Compound & Space group & Case & Functional & Remark & Result & observed \\
\hline
ordered Cd$_{0.5}$Hg$_{0.25}$Zn$_{0.25}$S & P3m1 & -3% uniaxial strain along [11-20] & GW (G₀W₀@PBE) & - & calculated band gap 1.16 eV & - \\
rutile-type magnesium difluoride & - & +0.8% uniaxial strain along [110] & PBEsol+D3 & - & volume 10.9 Å³ per atom & unstrained MgF2 (P42/mnm): volume = 10.87 Å³/atom (diffraction) \\
CoFeF$_4$ & Cmmm & - & SevenNet-0 (machine-learned potential) & - & lowest optical phonon at the zone centre (negative if imaginary) 60.86 cm⁻¹ & - \\
Ti$_5$S$_8$ & C2/m & +1.2% biaxial strain in the (001) plane & revPBE & - & density of states within about 0.4 eV of the Fermi level 0.605 states/eV per atom & - \\
simple cubic elemental antimony & - & - & PET-OMAD-S (machine-learned potential) & - & volume 28.7 Å³ per atom & volume = 31.55 Å³/atom (diffraction) \\
magnesium titanium trioxide & P4mm & - & PBEsol & - & lowest optical phonon at the zone centre (negative if imaginary) 86.70 cm⁻¹ & - \\
LiOH & P4/nmm & -0.8% uniaxial strain along [110] & PBE0@PBE & - & calculated band gap 6.94 eV & - \\
CrWN2 & P-6m2 & - & PBE & - & density of states within about 0.4 eV of the Fermi level 0.677 states/eV per atom; spin polarisation near the Fermi level 53.40 % & - \\
ordered Ba$_{0.8}$Sr$_{0.2}$O & I4/mmm & - & SCAN & doubtful: it includes the strain energy of another functional's geometry & formation energy -2.79 eV per atom & - \\
Pt$_3$Hg & Pm$\bar{3}$m & -0.8% biaxial strain in the (111) plane & r²SCAN & - & calculated band gap 0.00 eV & - \\
TlAlSe$_2$ & I4/mcm & +1.5% biaxial strain in the (100) plane & GW (G₀W₀@PBE) & - & calculated band gap 1.19 eV & - \\
HfSnO$_4$ & P2$_1$/m & +0.5% biaxial strain in the (010) plane & vdW-DF-cx & - & calculated band gap 2.62 eV & - \\
ordered Cd$_{0.75}$Hg$_{0.25}$S & P$\bar{4}$3m & on the lattice of Cd3HgSe4 & LDA & - & bulk modulus 35 GPa & - \\
ordered Sn$_{0.25}$Ge$_{0.5}$Si$_{0.25}$O$_2$ & C2/m & - & PBEsol & without LO-TO splitting & highest zone-center phonon frequency 816 cm⁻¹ & - \\
ordered Hf$_{0.5}$Zr$_{0.25}$Ti$_{0.25}$O$_2$ & P$\bar{4}$2m & -4.5% biaxial strain in the (001) plane, other dimensions held & PBE & - & mean electron effective mass 2.16 electron masses & - \\
Co$_2$Ni$_3$CuAl$_6$ & Cm & -4.5% uniaxial strain along [001] & PBE & - & lattice constant a 11.94 Å; lattice constant b 4.176 Å; lattice constant c 6.757 Å; density 6.034 g/cm³; mean distance to the nearest neighbour 2.418 Å; shortest distance from Cu to its first shell of neighbours 2.442 Å & - \\